With DFT-PBEsol, we obtain for Zn2SnSiO6 [R3] (+1.6% biaxial strain in the (0001) plane) an atomic volume of 10.4 Å³/atom.

Calculations on cubic SrRuO3 [Pm-3m] with DFT-PBEsol yield an atomic volume of 12.0 Å³/atom. Experiment gives SrRuO3 (Pnma) a volume of 12.08 Å³/atom (diffraction).

With DFT (LDA), we obtain for MgZnO2 [P4/mmm] (-1% uniaxial strain along [100]) an atomic volume of 9.2 Å³/atom.

With DFT-PBEsol, we obtain for wurtzite ZnTe [P63mc] (at 6 GPa) an atomic volume of 25.4 Å³/atom. Measurements on ZnTe (P63mc) at ambient pressure find a volume of 27.59 Å³/atom (diffraction).

With DFT-PBEsol, we obtain for MnFeCoSn [F4̄3m] (uniaxial strain ∥ [110]: -1.5%) an atomic volume of 12.6 Å³/atom.

With DFT-PBEsol, we obtain for CsCl-type FeAl an atomic volume of 11.5 Å³/atom. In experiments on it, the volume is 12.32 Å³/atom (diffraction).

Calculations on Mn₂NCl [P3m1] (non-spin-polarized) with DFT-PBE yield an atomic volume of 12.2 Å³/atom.

With DFT-PBE, we obtain for La₂MoSbSe₂ [P4̄m2] (P = 1 GPa) an atomic volume of 26.2 Å³/atom.